Simulation summary

crystal & symmetry & system & measured & functional & remark & result \\
\hline
GeSi₂ & P3m1 & indium-for-germanium substitution (site 2 of 2), 1 in 8 & - & r2SCAN meta-GGA & doubtful & net spin magnetic moment per cell 0.220 Bohr magnetons; highest spin magnetic moment among all atomic sites 0.017 Bohr magnetons \\
MoN₄NbTi₂ & P3̄m1 & tungsten-for-molybdenum substitution, 1 in 4 & - & r2SCAN meta-GGA & - & energy of substitution 0.36 eV \\
Ga₄Mo₂Sc & I4/mmm & - & - & MACE-MPA-0 (machine-learned potential) & - & ΔEf -0.31 eV per atom \\
CaF₄Mg & I4₁md & copper-for-calcium substitution, 1 in 4 & - & DFT (PBE) & - & energy of substitution 7.27 eV \\
Zn2SSe & I-42m & - & - & DFT (PBEsol) & - & calculated widest DOS gap near the Fermi level EF 1.603 eV; calculated gap between the highest occupied and lowest unoccupied levels 1.603 eV \\
Li3As & P6/mmm & neutral As vacancy, 32-atom cell, As-rich & - & DFT (PBE) & - & energy of formation 3.74 eV \\
aluminum antimonide(110) surface & F4̄3m & 15.2 Å film & electron affinity 3.65 eV (single crystal, (110) face, photoelectric threshold minus gap) & DFT-LDA & - & E_vac − E_CBM 4.55 eV \\
As₄SeTi₄Zn(001) surface & I4/mmm & 7.6 Å film & - & DFT (PBEsol) & - & average nearest-neighbor distance 2.481 Å; film thickness (nucleus to nucleus) 6.027 Å; separation of the closest pair of atoms 2.392 Å \\
Fe2CoNiB2 & Fmm2 & - & - & DFT (PBE) & - & average DOS within approximately ±0.2 eV of the Fermi level 0.900 states/eV per atom; spin polarization ratio near the Fermi energy -35.69 %; highest spin magnetic moment among all atomic sites 1.844 Bohr magnetons \\
B₂NP & P4̄m2 & silicon-for-boron substitution, 6.25% Si & - & r2SCAN meta-GGA & doubtful & net spin magnetic moment per cell 0.185 Bohr magnetons; highest spin magnetic moment among all atomic sites 0.011 Bohr magnetons \\
ordered BeZnSe₁.₅Te₀.₅ & Pmm2 & - & - & DFT (PBE) & - & atomic volume 21.7 Å³/atom \\
β-Sn-type indium antimonide(100) surface & - & 14.5 Å film & bulk InSb (sphalerite, F-43m): band gap 0.17 eV (300 K, direct) & PW91 & - & calculated band-gap energy 0.00 eV \\
ordered In₁.₅Al₀.₅O₃ & R3 & neutral indium antisite on the aluminum site, 40-atom cell, from the pure elements & - & RPBE+D3 & doubtful: it includes the strain energy of another functional's geometry & energy of formation 3.96 eV \\
GaAlSb2 & R3m & Cd substituting for Al, 1 in 7 & - & DFT (PBE) & doubtful: it includes the strain energy of another functional's geometry & energy of substitution 0.75 eV \\
Al₅GaN₆ & P3m1 & neutral vacancy on the aluminum sublattice (site 1 of 5), 48-atom cell & - & DFT (PBEsol) & doubtful: the moment doesn't fit the electron count, so bands are partly filled on this k-mesh & net spin magnetic moment per cell 1.425 Bohr magnetons; highest spin magnetic moment among all atomic sites 0.319 Bohr magnetons \\
Ti2N2FBr & - & sheet & - & DFT-LDA & doubtful & E_vac − E_CBM 6.29 eV \\
antifluorite rubidium selenide(110) surface & - & 17.2 Å film & - & MACE-MPA-0 (machine-learned potential) & - & specific surface energy 0.20 J/m² \\
CNTiZr(110) surface & P4/mmm & 11.2 Å film & - & WC & - & average DOS within approximately ±0.2 eV of the Fermi level 0.362 states/eV per atom \\
PtPdSi2 & Pmn21 & (100) surface, 5.3 Å film & - & DFT-LDA & - & vacuum work function 4.96 eV \\
BaNaP(101̄0) surface & P6̄2m & 6.8 Å film & - & HSE06@PBE & - & calculated band-gap energy 1.09 eV \\
WC-type tantalum carbide(112̄0) surface & - & 9.2 Å film & - & DFT (PBE) & - & average nearest-neighbor distance 2.176 Å; film thickness (nucleus to nucleus) 7.384 Å; separation of the closest pair of atoms 2.045 Å \\
bismuth selenide & Pnma & - & volume 28.11 Å³/atom (diffraction) & DFT-LDA & - & atomic volume 26.4 Å³/atom \\
CIn₂O(112̄0) surface & P3m1 & 5.5 Å film & - & PW91 & - & average DOS within approximately ±0.2 eV of the Fermi level 0.356 states/eV per atom \\
HfPtSi & F-43m & neutral Si vacancy, 24-atom cell, from the pure elements & - & DFT (PBEsol) & - & energy of formation 3.87 eV \\
TiRuO4 & Cmmm & (100) surface, 9.7 Å film & - & PBEsol+U & doubtful: it includes the strain energy of another functional's geometry & specific surface energy 1.24 J/m² \\
Au & - & (001) film, about 10 Å thick, with Pt for the outermost Au & - & RPBE & - & vacuum work function 5.66 eV \\
MoTaW & I4mm & neutral molybdenum antisite on the tungsten site, 27-atom cell, from the pure elements & - & optB88-vdW & doubtful: it includes the strain energy of another functional's geometry & energy of formation -0.07 eV \\
C₂HfTa & P4/mmm & nitrogen-for-carbon substitution (next to 2 Hf and 4 Ta), 25% N & - & r2SCAN+rVV10 & - & average DOS within approximately ±0.4 eV of the Fermi level 0.272 states/eV per atom \\
NbS₄W & P3̄m1 & - & - & DFT-LDA & doubtful & average DOS within approximately ±0.4 eV of the Fermi level 0.353 states/eV per atom \\
CoIrNi₂Pt₄Si₈ & Cm & - & - & PET-OMat-S (machine-learned potential) & - & bulk modulus B0 181 GPa \\
indium monotelluride & R3m & nanosheet, 2 layers & - & PBEsol+D3(BJ) & doubtful & E_vac − E_CBM 3.86 eV \\
CdPbSSe & R3m & - & - & PET-OMAD-S (machine-learned potential) & without LO-TO splitting & ω_max(Γ) 207 cm⁻¹ \\